{"compound": "trigonal ordered In0.5Ga0.5Se", "space_group": "P-3m1, No. 164", "system": "two-dimensional structure, 1 layer", "method": "PBE+D3(BJ)", "cleavage energy [J/m2]": 0.30}
{"compound": "3R-molybdenum disulfide", "space_group": "R3m, No. 160", "system": "two-dimensional structure, 4 layers", "method": "LDA", "remark": "doubtful", "ionization energy [eV]": 5.27, "observed": "MoS2 (2H monolayer, P63/mmc): ionisation energy = 6.02 eV (monolayer, UPS)"}
{"compound": "δ-GaSe", "space_group": "P63mc", "system": "sheet, 2 layers", "method": "LDA", "electron affinity [eV]": 4.39, "observed": "GaSe (phase not stated): electron affinity = 3.35 eV"}
{"compound": "ScInGa2O6", "space_group": "R3", "method": "PBEsol", "lattice constant a [Å]": 5.212, "lattice constant c [Å]": 13.77}
{"compound": "orthorhombic nickel germanide", "space_group": "Pnma, No. 62", "system": "(010)-oriented surface, 5.2 Å film", "method": "LDA", "remark": "doubtful: it includes the strain energy of another functional's geometry", "surface energy [J/m2]": 1.82}
{"compound": "SiO2", "space_group": "P6322", "system": "neutral Li interstitial, 36-atom cell, O-rich", "method": "SevenNet-0 (machine-learned potential)", "formation energy [eV]": -0.26}
{"compound": "perovskite lanthanum lutetium oxide", "system": "(100)-oriented surface, 9.0 Å film", "method": "PBE", "surface energy [J/m2]": 1.02}
{"compound": "monoclinic ordered Sn0.5Ge1.5SiN4", "space_group": "Pm, No. 6", "system": "neutral copper at an interstitial site, 28-atom cell", "method": "LDA", "net spin moment of the cell [μB]": 1, "largest spin moment on one atom [μB]": 0.401}
{"compound": "SnSiO4", "space_group": "P21", "method": "PBEsol", "calculated band gap [eV]": 2.42}
{"compound": "B-tantalum pentoxide", "space_group": "C2/c, No. 15", "method": "HSE06@PBE", "calculated widest gap near the Fermi level [eV]": 5.006, "calculated gap between filled and empty levels [eV]": 5.006, "observed": "Ta2O5 (phase not stated): band gap = 3.9 eV"}
{"compound": "rhombohedral SnCSi6", "space_group": "R3m, No. 160", "system": "(11-20)-oriented surface, 3.7 Å film", "method": "PBEsol+SOC", "electron affinity [eV]": 4.55}
{"compound": "trigonal MoRuP", "space_group": "P31m, No. 157", "system": "neutral hydrogen at an interstitial site, 27-atom cell", "method": "SCAN", "remark": "doubtful", "density of states within about 0.4 eV of the Fermi level [states/eV per atom]": 0.661}
{"compound": "tetragonal AlWMo", "space_group": "I4mm, No. 107", "system": "(100)-oriented surface, 4.8 Å film", "method": "PET-OMat-S (machine-learned potential)", "surface energy [J/m2]": 2.79}
{"compound": "orthorhombic In2Ga4P3Sb3", "space_group": "Pmm2, No. 25", "system": "neutral gallium vacancy (next to 4 P), 24-atom cell, from the pure elements", "method": "PET-MAD-S 1.6 (machine-learned potential)", "formation energy [eV]": 3.64}
{"compound": "tetragonal LaAgSb2", "space_group": "P4/nmm, No. 129", "system": "(100)-oriented surface, 8.8 Å film", "method": "PBEsol", "remark": "doubtful", "density of states within about 0.2 eV of the Fermi level [states/eV per atom]": 0.353}
{"compound": "chalcostibite copper antimony disulfide", "space_group": "Pnma, No. 62", "system": "(100)-oriented surface, 12.0 Å film", "method": "r2SCAN", "surface energy [J/m2]": 0.48}